Li3CaAsTe [Pmc21, No. 26] by DFT-r2SCAN → theoretical band gap Eg 2.11 eV
α-Na3Hg [P63/mmc, No. 194] by DFT-PBE → theoretical band gap Eg 0.00 eV
copper iron selenide [R3m, No. 160] by DFT-HSE06 → theoretical band gap Eg 0.44 eV
RbTlBr4 [I41/a, No. 88] by r²SCAN+rVV10 → theoretical band gap Eg 2.12 eV
SrLaFeO4 [I4mm, No. 107] by r²SCAN+U+rVV10 → theoretical band gap Eg 2.60 eV
LiCuFe2Te4 [I-42m, No. 121] by DFT-HSE06 → theoretical band gap Eg 1.18 eV
RbCrTi3O8 [Cm, No. 8] by DFT-HSE06 → theoretical band gap Eg 3.55 eV
HfPd [Cmcm, No. 63] by DFT-PBE → theoretical band gap Eg 0.00 eV
lead fluoroiodide [Pnma, No. 62] by DFT-HSE06 → theoretical band gap Eg 3.60 eV
NaBa2NpO6 [Fm-3m] by DD-r²SCANH with spin-orbit coupling → theoretical band gap Eg 3.81 eV
BaBOF3 [P41212, No. 92] by DFT-r2SCAN → theoretical band gap Eg 8.04 eV
Hg3AsS4Br [P63mc, No. 186] by r²SCAN+D4 → theoretical band gap Eg 1.76 eV [measured: optical gap 2.43 eV (taken as an indirect gap, at room temperature, from a Tauc plot of absorption, on a single crystal)]